Calculated properties

With r2SCAN, we obtain for La2RhCuC (#123) a cell volume per atom of 21.8 Å³ per atom. Calculations on PbB2HfSe6 (R-3) with r²SCAN+rVV10 yield a cell volume per atom of 24.8 Å³ per atom. Calculations on MgZn2O3 (#156) (+2% biaxial strain parallel to (0001)) with PBEsol yield a calculated min. direct gap of 1.151 eV. Measurements on MgZn2O3 (alloy, P63mc) find a band gap of 3.99 eV (film, optical transmission). With rev-vdW-DF2, we obtain for TeSbBr (#156) a lowest q = 0 optical phonon frequency ν_opt (minus sign if imaginary) of 74.56 cm^-1, a lattice thermal conductivity (κxx + κyy + κzz)/3 at room temperature of 2.200 W/m-K, an in-plane (⊥ c) lattice thermal conductivity at room temperature of 2.860 W/m-K, a c-axis phonon thermal conductivity κph at room temperature of 0.880 W/m-K and an average lattice thermal conductivity of the isotopically pure crystal at room temperature of 2.217 W/m-K. With MACE-MPA-0 (machine-learned potential), we obtain for CaGa3 (#221) a shear modulus (VRH average) of 26.85 GPa, an E_VRH of 65.89 GPa, a C11 of 68.79 GPa, a C12 of 25.91 GPa, a C44 of 31.21 GPa and a Poisson's ratio from the Hill-averaged bulk and shear moduli of 0.227. With MACE-MPA-0 (machine-learned potential), we obtain for Sc6Ni2RuIr3 (#12) a cell volume per atom of 16.5 Å³ per atom. With PBEsol, we obtain for Cs2K2OIBr (I4mm) (remark: doubtful) a harmonic average of the effective mass of holes over crystal directions of 1.999 m₀. With PBEsol, we obtain for CaMnCr4Se8 (#216) (remark: without LO-TO splitting) an ω_max(Γ) of 287 cm^-1. Calculations on TaSi2 (Cmcm) with LDA yield a cell volume per atom of 14.6 Å³ per atom. As measured, TaSi2 (P6422) has a volume of 14.47 Å³/atom (diffraction). With PBEsol, we obtain for ZnSnPAs (#160) a lowest q = 0 optical phonon frequency ν_opt (minus sign if imaginary) of 52.63 cm^-1, a lattice thermal conductivity (κxx + κyy + κzz)/3 at room temperature of 19.83 W/m-K, an in-plane (⊥ c) lattice thermal conductivity at room temperature of 24.59 W/m-K, a c-axis phonon thermal conductivity κph at room temperature of 10.31 W/m-K and an average lattice thermal conductivity of the isotopically pure crystal at room temperature of 20.93 W/m-K. When ZnSnPAs (alloy, I-42d) is measured, the thermal conductivity is 2.3 W/(m K) (300 K, flash thermal diffusivity). Calculations on Ca6AlPbO2 (#225) with r2SCAN yield a ΔEf of -1.57 eV atom⁻¹. With PET-OMAD-S (machine-learned potential), we obtain for Pb4Se2TeS (#8) a ΔEf of -0.48 eV atom⁻¹. With PBEsol, we obtain for PbSnS2 (#166) (+1.5% biaxial strain parallel to (0001)) a cell volume per atom of 25.0 Å³ per atom. With HSE06, we obtain for AlB4N5 (#44) (at a pressure of 3 GPa) a calculated band gap Eg of 4.69 eV. Calculations on MoRuP (#189) with HSE06 (remark: doubtful: the average over energy may be far from the value at the Fermi level itself, and can even change the other way) yield a DOS within ~0.2 eV of EF of 0.728 states/eV per atom. With PET-OMat-S (machine-learned potential), we obtain for Li2GeSSe2 (#36) a ΔEf of -0.82 eV atom⁻¹.